First-principles data

compound; space group; case; experiment; functional; remark; result
L12 Ni3Sn; Pm-3m; uniaxial [001] strain of -2.4%; unstrained Ni3Sn (P63/mmc): band gap 0 eV (a metal, no gap); HSE; -; computed band-gap energy 0.0 eV
Ta2Cr2AlC3; P63/mmc; +1% biaxial strain in the (0001) plane, other dimensions held; -; PBEsol+DMFT; -; "largest screened d-shell local moment in the paramagnetic phase 0.679 Bohr magnetons; largest equal-time local magnetic moment of any d shell 2.047 Bohr magnetons; quasi-particle mass in units of the bare band mass 1.652"
In2Sc6SnZn6; C2/m; -; -; SevenNet-l3i5 (machine-learned potential); -; incompressibility 74 GPa
AlIr3; I4/mcm; external pressure of 15 GPa; -; r²SCAN; -; "cell parameter a 5.169 Å; unit-cell parameter c 8.067 Å; crystal density 18.60 g/cc; mean nearest-neighbour (NN) spacing 2.500 Å; smallest first-neighbour distance of aluminum 2.471 Å; d_max from Al to its first coordination shell 2.585 Å"
O8PbRb2Se2; R-3m; -; -; HSE; -; incompressibility 36 GPa
AuCuPd4Sn2; Pmmm; under biaxial strain of -1.5% in the (001) plane; -; r²SCAN; without LO-TO splitting; highest phonon wavenumber at q = 0 (without LO–TO splitting) 204 cm^-1
B2 CoFe; -; under biaxial strain of +1.5% in the (110) plane; unstrained CoFe (Pm-3m): volume 11.66 Å³/atom (diffraction); LDA; -; volume 11 A^3/atom
Ag6Pt; R-3m; external pressure of 10 GPa; -; EAM (force field); -; volume 16 A^3/atom
CNNaO; R3m; under biaxial strain of -2.4% in the (0001) plane; -; TASK; -; computed minimum direct band gap 7.491 eV
Cu3S4Sb; P-43m; -; Cu3S4Sb (I-42m): formation enthalpy -248 kJ/mol (powder, 298 K, EMF); TM; doubtful: it includes the strain energy of another functional's geometry; formation enthalpy -0.2 eV/atom
Al2RuSr; Cmcm; -; -; HSE; -; volume 22 A^3/atom
ordered Sc2S0.5Se0.5Te2; R3m; -; -; HSE; -; computed band-gap energy 0.6 eV